First-principles data

Crystal  Symmetry  Case  Method  Remark  Result  lab value
ordered Ta0.5Nb0.5Si0.5Ge0.5  Pmm2, orthorhombic  -  GGA-PBEsol  -  ρ_calc 9.656 g/cc; average nearest-neighbor distance 2.662 Å; lattice constant a 3.215 Å; lattice parameter b 8.102 Å; cell parameter along the c axis 4.946 Å; mean bond length between the Ta site and its 11 nearest neighbours 2.829 Å  -
BaCaHf2O6  P4/mmm  -  r²SCAN  -  lattice constant a 4.116 Å; cell parameter along the c axis 8.229 Å; ρ_calc 7.509 g/cc; average nearest-neighbor distance 2.213 Å  -
Co3 Mn1  R-3m, rhombohedral  -  MEAM (force field)  -  Hill-averaged shear modulus GH 42.87 GPa; VRH-averaged elastic modulus E 119.6 GPa; c11 308.3 GPa; c12 152.8 GPa; c13 107.3 GPa; c33 359.1 GPa  -
MgZnO2  P3m1  P3m1 order with 17% unlike pairs  optB88-vdW  -  total energy with respect to the P3m1 configuration with 33% unlike-atom pairs 1.929 meV atom⁻¹  -
rock salt PbTe  -  +1.2% axial strain in the [001] direction  PBE0@PBE  -  calculated minimum direct band gap 1.599 eV  unstrained PbTe (rocksalt, Fm-3m): smallest direct gap = 0.32 eV (300 K, direct)
Al1 Rh4 Sb1 Zr2  R-3m, rhombohedral  -  MACE-MPA-0 (machine-learned potential)  -  c11 169.7 GPa; c12 237.8 GPa; c13 114.4 GPa; c33 202.2 GPa; c44 -677.3 GPa  -
Pt8 Sb1 Sc2 Sn1  R3m, rhombohedral  3 GPa  GGA-PBEsol  doubtful: the average over energy may be far from the value at the Fermi level itself, and can even change the other way  D(E) averaged from about 0.4 eV below to about 0.4 eV above EF 0.464 states/eV per atom  -
Cl2 Cu1 I2 Sb1  P3m1, trigonal  -  r2SCAN+D4  -  D(E) averaged from about 0.2 eV below to about 0.2 eV above EF 0.644 states/eV per atom  -
Ni2AsSb  P-6m2  +3% uniaxial strain along [11-20]  MACE-MPA-0 (machine-learned potential)  -  mean atomic volume 16 Å^3/atom  -
Al1 Cu2 Ti1  P4mm, tetragonal  fixed TiCoCu2 cell  GGA-PBE  -  calculated energy band gap 0.0 eV  -
niccolite (NiAs)  -  biaxial ε∥ = -1%, (0001) plane  MACE-MPA-0 (machine-learned potential)  -  mean atomic volume 14 Å^3/atom  unstrained NiAs (P63/mmc): volume = 14.07 Å³/atom (diffraction)
In1 Sn1  P6_3/mmc, hexagonal  biaxial ε∥ = +0.5%, (11-20) plane  GGA-PBEsol  -  lowest q = 0 optical phonon frequency ν_opt (minus sign if imaginary) 75.16 cm^-1  -
Cd2PCl  -  sheet  HSEsol  -  calculated minimum direct band gap 0.699 eV  -
Al2 As6 In5 P1  Imm2, orthorhombic  biaxial ε∥ = -1.5%, (001) plane  LAK  -  calculated minimum direct band gap 1.263 eV  -
Ga3 O6 Sc1  Cm, monoclinic  biaxial ε∥ = +1%, (001) plane  GGA-PBEsol  -  calculated minimum direct band gap 2.542 eV  -
ordered Sn0.5Ge0.5N  P-6m2, hexagonal  fixed ZnGeN2 cell  rev-vdW-DF2  -  average nearest-neighbor distance 1.883 Å; mean bond length between the Sn site and its 3 nearest neighbours 1.883 Å  -